First-principles data

Crystal & Space group & Case & Functional & Result & experiment \\
\hline
scandium tungsten nitride (ScW3N6) & P63/mcm, #193 & (11-21) facet & r2SCAN meta-GGA & surface energy 1.24 J/m2 & - \\
Na10H(CH3)(CN2)4 & P-1, #2 & - & r²SCAN+rVV10 & theoretical band gap 4.02 eV & - \\
tantalum vanadium oxide (Ta2V4O15) & P4/n, #85 & - & r2SCAN meta-GGA & theoretical band gap 1.69 eV & - \\
rubidium titanium oxide (RbTi5O8) & C2/m, #12 & - & r2SCAN meta-GGA & density 4.53 g/cm³; energy above competing phases 54 meV/atom; cohesive energy 6.34 eV/atom & - \\
chalcopyrite AGSe & I-42d, #122 & - & r²SCAN+rVV10 & density 5.69 g/cm³; energy above competing phases -28 meV/atom; cohesive energy 3.42 eV/atom & density = 5.7 g/cm³ (chalcopyrite, 298 K), cohesive energy = 3.651 eV per atom (mass spectrometry) \\
barium tantalum oxide (Ba7Ta6O21) & P63/mmc, #194 & - & r²SCAN+rVV10 & shear modulus 69 GPa; Young's modulus 176 GPa & - \\
bismuth selenoiodide & Pnma, #62 & - & rev-vdW-DF2 & density 6.97 g/cm³; energy above competing phases -11 meV/atom & density = 7.16 g/cm³ (298 K, X-ray) \\
strontium scandium hafnium nitride (SrScHf2N4) & Imma, #74 & - & r2SCAN meta-GGA & magnetic moment 0.00 μB/atom & - \\
Ge2Li3S8Y7 & P-1, #2 & - & r2SCAN meta-GGA & formation energy -1.95 eV/atom & - \\
AlCaGeLaN4 & P21, #4 & - & PBEsol ΔSCF, scaled to measurement & estimated energy of Ce³⁺'s lowest 4f-5d absorption 2.41 eV & - \\
GaS & P-62c & - & r²SCAN+rVV10 & barrier to sliding 0.28 meV/Å²; barrier to sliding, at the harder gap if there are two 0.28 meV/Å² & - \\
Cd9Hg9S16Te4Zn2 & P2, #3 & - & r²SCAN+rVV10 & bulk modulus 58 GPa & - \\
tantalum platinum gold boride (TaPt27Au17B6) & P3m1, #156 & - & DFT-LDA & formation energy -0.11 eV/atom & - \\
Ba4Cs2NiSi29Zn4 & I-4, #82 & - & r2SCAN meta-GGA & magnetic moment 0.00 μB/atom & - \\
MgZnS2 & P3m1 & - & r2SCAN meta-GGA & magnetic moment 0.00 μB/atom & - \\
Ti-Pt compound TiPt8 & I4/mmm, #139 & - & r2SCAN meta-GGA & formation energy -0.49 eV/atom & - \\